{"formula": "TiNb5Ge2", "sg": "Amm2", "xc": "hybrid DFT (HSE06)", "mean atomic volume [Å³ per atom]": 16.7}
{"formula": "Sn2Ge3SeTe4", "sg": "Imm2, No. 44", "xc": "DFT (r2SCAN)", "mean atomic volume [Å³ per atom]": 29.2}
{"formula": "Ru2Ta2C3", "sg": "P-1, No. 2", "xc": "DFT (r2SCAN)", "mean atomic volume [Å³ per atom]": 11.8}
{"formula": "YScIn2N4", "sg": "P21/m", "xc": "DFT-PBEsol", "mean atomic volume [Å³ per atom]": 12.6}
{"formula": "Lu4Al3GaC4", "sg": "Cm, No. 8", "xc": "DFT (r2SCAN)", "mean atomic volume [Å³ per atom]": 15.2}
{"formula": "CaAg2S2", "sg": "P-3m1", "xc": "hybrid DFT (HSE06)", "mean atomic volume [Å³ per atom]": 20.9}
{"formula": "Hf2GaC", "sg": "R-3m", "xc": "DFT (r2SCAN)", "mean atomic volume [Å³ per atom]": 16.1}
{"formula": "Y2Pt6P", "sg": "R-3m, No. 166", "xc": "DFT-PBEsol", "mean atomic volume [Å³ per atom]": 17.1}
{"formula": "Mn6Si3Ge", "sg": "R3m", "xc": "DFT (r2SCAN)", "mean atomic volume [Å³ per atom]": 14.1}
{"formula": "Sr2Zn2GeSn", "sg": "P-6m2, No. 187", "xc": "r2SCAN+rVV10", "mean atomic volume [Å³ per atom]": 26.0}
{"formula": "Rh2NiIn3", "sg": "P-3m1, No. 164", "xc": "DFT-PBEsol", "mean atomic volume [Å³ per atom]": 15.9}
{"formula": "BeCd4SSe4", "sg": "R3m, No. 160", "xc": "DFT-PBEsol", "mean atomic volume [Å³ per atom]": 25.1}
{"formula": "Pt2AuCuPd4", "sg": "I4/mmm", "xc": "PET-OMAD-S (machine-learned potential)", "mean atomic volume [Å³ per atom]": 14.6}
{"formula": "Ti3Co2Ga3", "sg": "P-62m, No. 189", "xc": "PET-OMat-S (machine-learned potential)", "mean atomic volume [Å³ per atom]": 14.5}
{"formula": "Fe6ZrGe4", "sg": "R-3m, No. 166", "xc": "DFT-PBEsol", "remark": "not the ground state", "mean atomic volume [Å³ per atom]": 12.7}
{"formula": "ceria (cerium dioxide)", "sg": "Fm-3m, No. 225", "xc": "r2SCAN+D4", "mean atomic volume [Å³ per atom]": 13.3, "experiment": "volume = 13.20 Å³/atom (diffraction)"}